First-principles data

Cs₆K₇ in P6₃/mmc was studied in r²SCAN+rVV10, where its average vacancy-set energy equals 0.34 eV. BiPd2SbS2 in P21 was studied in r²SCAN+rVV10, where its ΔHf equals -0.4 eV/atom. The (10-10) surface of BaNi2Cu3 in P6/mmm was studied in RPBE, where its DFT-RPBE adsorption energy E_ads of H equals -0.41 eV. Within r²SCAN+rVV10, SbSc₄Te₄ in C2/m is found to have a mean atomic volume of 28 A^3/atom. A V(Se)⁰ center in GeInSe₃ in P3̄1m was studied in HSE06+D3, where its change in total supercell magnetisation on introducing a vacancy equals 0.00 Bohr magnetons. Within r2SCAN, Ga₁₆HfLa₇O₃₆ in P1 is found to have a ΔHf of -2.6 eV/atom. Si₂Y₃ in P4/mbm was studied in r2SCAN, where its particle elongation (Gibbs–Wulff construction) equals 1.02, its flatness of the equilibrium crystal shape equals 1, its relative area of the most exposed facet family in the Wulff construction equals 39 %, its Wulff-shape surface energy Σγ_hkl A_hkl/ΣA_hkl equals 1.26 J m-2, its ΔEf (5 nm particle) equals -0.545 eV/atom and its particle sphericity from the Wulff construction equals 0.97. Within r2SCAN, Co2CrIn in Fm-3m is found to have a density of 8.65 g/cm^3, an energy relative to competing phases of 209 meV/atom, an atomization energy per atom of 3.63 eV/atom and a density of states at the Fermi level of 0.83 per eV per atom. GeTe₃₁Zr₃₂ in Cm was studied in r2SCAN, where its magnetic moment per atom equals 0.0 μ_B/atom. Within HSE06, as a correction to r²SCAN+rVV10, PbPo (100) in Fm3̄m (against: InP) is found to have an ionisation energy calculated with HSE06 of 4.83 eV and a depth of the HSE06 conduction band minimum below the vacuum level of 4.16 eV. Within r2SCAN, In₅La₃O₁₂ in Ia3̄d is found to have a mean atomic volume of 15 A^3/atom. Within r²SCAN+rVV10, AlCa₂NbO₆ in P2₁/c is found to have a bulk modulus B of 193 GPa. Within RPBE, Mg₃Pt (0001) in P6₃cm is found to have a DFT-RPBE adsorption energy E_ads of N of 0.18 eV. Within HSE06, Ba₂FN in R3̄m is found to have a computed smallest direct gap of 1.91 eV and a computed band gap with SOC of 1.89 eV. senarmontite (O₃Sb₂) was studied in r2SCAN, where its G-modulus equals 14 GPa and its E-modulus equals 33 GPa. Within r2SCAN, Mg2HgTe3 in Cc is found to have a computed E_gap of 1.7 eV. Within r2SCAN, Al₆Cu₄La in P6̄m2 is found to have a ΔHf of -0.4 eV/atom. wurtz-kesterite Li₂S₄SnZn was studied in r2SCAN, where its mean atomic volume equals 21 A^3/atom. Within r²SCAN+rVV10, Ag₂GaInTe₄ (100) in I4̄ (remark: perhaps lowered by a distortion) is found to have a surface formation energy of 0.6 J m-2. Within r2SCAN, AgNa₃O₂ in Ibam is found to have a ΔHf of -1.2 eV/atom. Within r²SCANh, CdHg₇S₁₆Zn₈ in P1 is found to have a computed E_gap of 1.5 eV. Within r²SCAN+rVV10, GeTe₂ (011̄2) in P3̄m1 is found to have a work function Φ of 5.2 eV. As measured, MnO3Tb (Pnma) has a smallest direct gap of 1.7 eV (single crystal, 295 K, ellipsometry). Within r²SCAN+U, MnO₃Tb in Pnma (remark: 4f levels left out) is found to have a computed E_gap of 0.5 eV. The (061) surface of YFeSi2 in Cmcm was studied in r2SCAN, where its work function Φ equals 4.0 eV. The (0001) surface of Zr5Sb3S in P63/mcm was studied in r²SCAN+rVV10, where its work function Φ equals 3.4 eV. BaO₇SrTa₂ in Immm was studied in G0W0@r²SCAN (with r²SCAN's spin-orbit coupling added), where its computed min. direct gap (G0W0, incl. SOC) equals 4.68 eV and its computed Eg,dir − Eg (G0W0+SOC) equals 0.48 eV. thortveitite-type O₇V₂Zn₂ (110) was studied in band alignment in G0W0 (on r²SCAN's bands) (remark: about 0.7 eV more on a face of like energy), where its G₀W₀ ionisation potential (IP) equals 8.44 eV and its G0W0 electron affinity of the most stable surface equals 4.68 eV. CaGe₃Se₄ in Pm was studied in r²SCAN+rVV10, where its G-modulus equals 22 GPa and its E-modulus equals 56 GPa. As measured, CoAs3 (Im-3) has a density of 6.84 g/cm³ (cubic, 298 K). Within r2SCAN, skutterudite CoAs3 in Im-3 is found to have a density of 6.83 g/cm^3, an energy relative to competing phases of -77 meV/atom and an atomization energy per atom of 3.62 eV/atom. Within the study of adsorption in BEEF-vdW (on RPBE's structures), the (20-1) surface of Zr2Ni6Cu in C2/m is found to have a BEEF-vdW uncertainty in the adsorption energy of OH of 0.28 eV. Ga₁₆Rh₇Zr₆ in Fm3̄m was studied in r2SCAN, where its mean atomic volume equals 16 A^3/atom. Within r²SCAN+rVV10, Sc6Bi5Te in C2/m is found to have a mean atomic volume of 26 A^3/atom.